First-principles data

GFN1-xTB (tight binding) run on γ-silicon nitride, +0.8% uniaxial deformation along [001] finished: theoretical band gap = 4.48 eV [expt.: unstrained Si3N4 (cubic spinel, Fd-3m): band gap 4.8 eV (powder, soft X-ray absorption and emission spectroscopy)]
DFT (r2SCAN) run on zinc-blende boron phosphide [#216], -1.6% uniaxial deformation along [001] finished: theoretical band gap = 1.10 eV [expt.: unstrained BP (zinc blende, F-43m): band gap 2.0 eV]
PET-OMAD-S (machine-learned potential) run on Cu2P [Fm-3m] finished: shear modulus (Hill average) = 48.28 GPa, Young's modulus (Hill average) = 128.6 GPa, elastic constant C11 = 177.0 GPa, elastic constant C12 = 102.2 GPa, elastic constant C44 = 57.25 GPa, Poisson's ratio (Hill average) = 0.331
DFT-PBEsol run on BiTlAg2I4Br2 [#1] finished: energy of formation = -0.58 eV per atom
DFT (r2SCAN) run on Co3Ti2Lu [#123] finished: net moment = 0.36 μB per atom
hybrid DFT (HSE06) run on CrWTa4 [#123] finished: theoretical band gap = 0.00 eV
PET-OMAD-S (machine-learned potential) run on Ir2B3 [P63/mmc] finished: shear modulus (Hill average) = 65.18 GPa, Young's modulus (Hill average) = 181.9 GPa, elastic constant C11 = 292.1 GPa, elastic constant C12 = 253.7 GPa, elastic constant C13 = 248.8 GPa, elastic constant C33 = 705.8 GPa
hybrid DFT (HSE06) run on Hf3ZrCN3 [#38] finished: density of states within about 0.2 eV of the Fermi level = 0.235 states/eV per atom
HISS run on RuIr2Ba [#160], using the BaIr2Ni cell parameters finished: density of states within about 0.2 eV of the Fermi level = 0.785 states/eV per atom, mean Fermi velocity = 3.763 10⁵ m/s
TPSS run on I4BrF3 [Imm2] (remark: doubtful: it includes the strain energy of another functional's geometry) finished: energy of mixing from IBr and IF in the Cmcm structure = -13.18 meV/atom
DFT (r2SCAN) run on PbPt3 [#221], using the Pt3Al cell parameters (remark: without LO-TO splitting) finished: top optical phonon = 224 cm⁻¹
DFT (LDA) run on Sc2C (discandium carbide) [#164], (0001) in-plane biaxial strain of +1% finished: density of states within about 0.2 eV of the Fermi level = 0.979 states/eV per atom, mean Fermi velocity = 2.054 10⁵ m/s, energy relative to the unstrained cell = 3.170 meV/atom, mean in-plane stress, positive in tension = 2.436 GPa
r2SCAN+SOC run on Ti2Sn [P63/mmc], -1.5% biaxial strain in the (0001) plane finished: volume = 17.7 Å³ per atom [expt.: unstrained Ti2Sn (P63/mmc): volume 17.81 Å³/atom (diffraction)]
DFT-PBEsol run on Nb3As [#223] finished: theoretical band gap = 0.00 eV [expt.: Nb3As (Ti3P type, P42/n): band gap 0 eV (a metal, no gap)]
HISS run on CaCdO2 [Pnma] finished: theoretical smallest direct gap = 2.887 eV [expt.: Cd0.5Ca0.5O (alloy, Fm-3m): optical gap 2.83 eV]
GW (G0W0@r2SCAN) run on SbTeCl [#12] finished: theoretical smallest direct gap = 1.784 eV
DFT (LDA) run on BiSbTe3 [#31] finished: hole mass (harmonic mean over directions) = 0.385 m_e [expt.: BiSbTe3 (R-3m): hole mass 0.14 m_e (single crystal, cyclotron mass, p-type metallic sample, Shubnikov-de Haas oscillations)]
HSE06+D3 run on I2Br [C2], +3% uniaxial strain along [010], other dimensions held (remark: doubtful: it relaxed to a cell whose proportions differ from the given one's by over 8%; without LO-TO splitting) finished: top optical phonon = 177 cm⁻¹
DFT (r2SCAN) run on Al3Co2Mn [#123] (remark: doubtful) finished: transverse speed of sound in a polycrystal = 4.191 km/s, elastic Debye temperature = 599.7 K
DFT-PBEsol run on Ag2LaSrSb2 [#164] finished: elastic constant C33 = 56.97 GPa, elastic constant C44 = 31.29 GPa, Poisson's ratio (Hill average) = 0.271, longitudinal speed of sound in a polycrystal = 3.712 km/s, transverse speed of sound in a polycrystal = 2.082 km/s, elastic Debye temperature = 230.7 K
SevenNet-0 (machine-learned potential) run on Lu2S2O6ClF [#6] finished: bulk modulus = 44 GPa
OFR2 run on GaNaSSe [#24] finished: volume = 23.8 Å³ per atom
hybrid DFT (HSE06) run on LaSr [#187], using the CaLa cell parameters finished: density of states within about 0.2 eV of the Fermi level = 1.275 states/eV per atom, mean Fermi velocity = 2.700 10⁵ m/s
PBEsol+D3 run on GeSi5N8 [F-43m] finished: theoretical band gap = 3.42 eV
MACE-MPA-0 (machine-learned potential) run on Sn2Ag2LaBa [#164] finished: volume = 29.6 Å³ per atom
DFT (r2SCAN) run on AgAl3Sc2Se8 [#44] finished: energy of formation = -1.21 eV per atom
DFT (r2SCAN) run on Na2SnF6 (sodium hexafluorostannate) [#162] (remark: without LO-TO splitting) finished: top optical phonon = 572 cm⁻¹
hybrid DFT (HSE06) run on InKH2 [#63] finished: highest zone-centre vibration of the computed cell = 1498 cm⁻¹
DFT-PBEsol run on Al4BP5 [I-4m2] finished: hole mass (harmonic mean over directions) = 0.351 m_e, shear modulus (Hill average) = 51.81 GPa, Young's modulus (Hill average) = 131.7 GPa, elastic constant C11 = 169.5 GPa, elastic constant C12 = 39.05 GPa
revM06 run on half-Heusler LaPtBi [F-43m] finished: theoretical smallest direct gap = 0.818 eV
DFT (LDA) run on InMgCa [#129] finished: energy of formation = -0.39 eV per atom
TM run on GaCu2Sc [#123] finished: energy of formation = -0.20 eV per atom